Computed values

DFT-LDA run on α-molybdenum diboride [P6/mmm, hexagonal], (10-11) facet, 8.2-Å-thick slab finished: average DOS within approximately ±0.2 eV of the Fermi level = 0.472 states/eV per atom
DFT (PBE) run on Ti2CN [I41/amd, tetragonal], phosphorus-for-nitrogen substitution (PN), 1-in-8 replacement finished: substitution energy E_sub = 3.42 eV
r2SCAN+rVV10 run on Mo4S2SeTe5 [Pm], neutral Te vacancy (site 4 of 5), 24-atom cell finished: calculated highest occupied to lowest unoccupied eigenvalue gap = 0.000 eV
PBEsol+D3 run on indium oxychloride (InOCl) [Pmmn, orthorhombic], atomically thin sheet, 1-layer finished: CBM depth below vacuum = 5.05 eV
HSE06 hybrid DFT run on Mg2ZnO3 [P-3m1, trigonal], gold-for-zinc substitution (AuZn), 1-in-4 replacement (remark: doubtful) finished: calculated largest energy gap near the Fermi level = 1.870 eV
DFT (PBEsol) run on ordered Ga0.4Al0.6P0.4As0.6 [R3m, rhombohedral], (11-20) facet, 7.9-Å-thick slab finished: CBM depth below vacuum = 4.30 eV
DFT (PBE) run on Ta2NbCN2 [Amm2, orthorhombic], (010) facet, 18.5-Å-thick slab finished: average DOS within approximately ±0.2 eV of the Fermi level = 0.382 states/eV per atom
HSE06@PBE run on Na3BiO4 [Cmmm, orthorhombic], nitrogen-for-oxygen substitution (NO) (6-fold site), (001) biaxial strain ε∥ = -0.8% (ordered-cell indexing), 12.5% N (remark: doubtful) finished: calculated largest energy gap near the Fermi level = 1.803 eV; vs experiment: undoped Na3BiO4 (monoclinic, P2/c): band gap = 2.61 eV (powder)
DFT (PBEsol) run on ordered Sc0.5In0.5N [Pmm2, orthorhombic], neutral vacancy on the indium sublattice (VIn) (site 3 of 3), 24-atom simulation cell, with respect to the elemental phases finished: E_f = 4.68 eV
DFT (PBEsol) run on MgZn2S2Se [P3m1, trigonal] finished: unit cell dimension a = 3.920 angstrom, unit cell dimension c = 9.643 angstrom
DFT (PBE) run on dhcp palladium, (0001) facet, 4.5-Å-thick slab finished: surface energy σ = 1.34 J m⁻²; vs experiment: Pd (fcc, Fm-3m): mean surface energy = 2.1 J/m²
PET-OMat-S (machine-learned potential) run on Al2Ga4P3As3 [P1, triclinic] finished: volume per atom = 22.2 A^3/atom
rigid-ion Morse (force field) run on ZrSnGeSiO8 [P-1, triclinic] finished: shear modulus (VRH average) = 131.3 GPa, Young's modulus (Voigt–Reuss–Hill average) = 336.2 GPa, highest phonon frequency at q = 0 for the cell used in the calculation = 956.3 cm-1
PBE+D3(BJ) run on 1T-hafnium disulfide [P-3m1, trigonal], atomically thin sheet, number of layers: 4 finished: energy of cleavage = 0.43 J m⁻²
optB88-vdW run on InSc2N3 [Immm, orthorhombic], (001) facet, 9.6-Å-thick slab (remark: doubtful: it includes the strain energy of another functional's geometry) finished: surface energy σ = 2.84 J m⁻²
DFT-LDA run on PtSSe [C2/m, monoclinic], atomically thin sheet, number of layers: 3 finished: IP = 5.40 eV
rev-vdW-DF2 run on ScB7N8 [Cm, monoclinic], neutral vacancy on the nitrogen sublattice (VN) (site 5 of 8), cell size N_atoms = 48 finished: mean radial displacement of the defect's first coordination shell (positive outward) = 0.023 angstrom, largest atomic shift in the host crystal = 0.871 angstrom
DFT (PBE) run on HgCdSTe [P-4m2], neutral Hg vacancy, 32-atom cell finished: calculated largest energy gap near the Fermi level = 0.251 eV, calculated highest occupied to lowest unoccupied eigenvalue gap = 0.000 eV
HSE06@PBE run on 2H-silicon carbide, (10-10) facet, H-terminated 8.0 Å slab finished: calculated energy band gap = 3.99 eV; vs experiment: bulk SiC (2H, P63mc): band gap = 3.2 eV
WC run on NiCu [C2/m, monoclinic], (110) facet, 9.5-Å-thick slab finished: WF = 4.33 eV
DFT (PBE) run on ordered Hf0.25Zr0.25Ti0.5O2 [Pm, monoclinic], phosphorus-for-oxygen substitution (PO) (site 3 of 8), 1-in-16 replacement finished: total spin magnetic moment of the cell = 1.001 μ_B, maximum spin magnetic moment on a single atom = 0.349 μ_B
r2SCAN meta-GGA run on ordered Sn0.5Ge0.25Si0.25 [R3m, rhombohedral] finished: average DOS within approximately ±0.2 eV of the Fermi level = 0.154 states/eV per atom
DFT (PBE) run on Zr2TiSe6, atomically thin sheet finished: IP = 5.41 eV
GFN1-xTB (tight binding) run on AlGa2BP4 [P-42m, tetragonal] finished: shear modulus (VRH average) = 44.10 GPa, Young's modulus (Voigt–Reuss–Hill average) = 112.3 GPa, E_mix (ref. AlGa3P4 and AlB3P4, both P-43m) = 90.60 meV per atom
DFT (PBEsol) run on ferroelectric lithium niobate finished: unit cell dimension a = 5.134 angstrom, unit cell dimension c = 13.83 angstrom, crystal density = 4.667 g cm⁻³, nearest-neighbor distance averaged over all atoms = 1.917 angstrom, separation of the closest pair of atoms = 1.884 angstrom; vs experiment: a = 5.147, c = 13.862 Å (hexagonal), density = 4700 kg/m³, or 4.7 g/cm³ (single crystal, trigonal 3m)
rev-vdW-DF2 run on TiSn2Se6 [R-3, rhombohedral] finished: calculated energy band gap = 0.00 eV
PBE+D3(BJ) run on Bi3SbSe3Te3 [Pm], sheet, 1 layer finished: average electron effective mass = 0.10 m0
PET-MAD-S 1.6 (machine-learned potential) run on ordered SnSi1.5Ge1.5C [R3m, rhombohedral] finished: shear modulus (VRH average) = 44.20 GPa, Young's modulus (Voigt–Reuss–Hill average) = 113.2 GPa, C11 = 134.3 GPa, C12 = 52.44 GPa, C13 = 53.93 GPa, C33 = 195.9 GPa
DFT (PBE) run on Zn3CdSe4 [P-43m], Cu substituting for Cd, 1 in 4 finished: unit cell dimension a = 5.811 angstrom, average distance from the impurity site to the 4 nearest atoms = 2.432 angstrom, relative variation of the volume per atom = -2.270 %
r2SCAN meta-GGA run on Ba2SnPbO6 [I4/m, tetragonal], (100) facet, 5.9-Å-thick slab finished: nearest-neighbor distance averaged over all atoms = 2.136 angstrom, film thickness (nucleus to nucleus) = 5.226 angstrom, separation of the closest pair of atoms = 1.938 angstrom
revPBE run on FeNiI4, Te substituting for I (next to 3 Ni) in a sheet, 6.25% Te (remark: doubtful: the moment doesn't fit the electron count, so bands are partly filled on this k-mesh) finished: total spin magnetic moment of the cell = 21.22 μ_B, maximum spin magnetic moment on a single atom = 3.343 μ_B
r2SCAN meta-GGA run on copper chromium disulfide (CuCrS2) [R3m, rhombohedral], neutral interstitial hydrogen (H_i), cell size N_atoms = 28 finished: largest atomic shift in the host crystal = 0.408 angstrom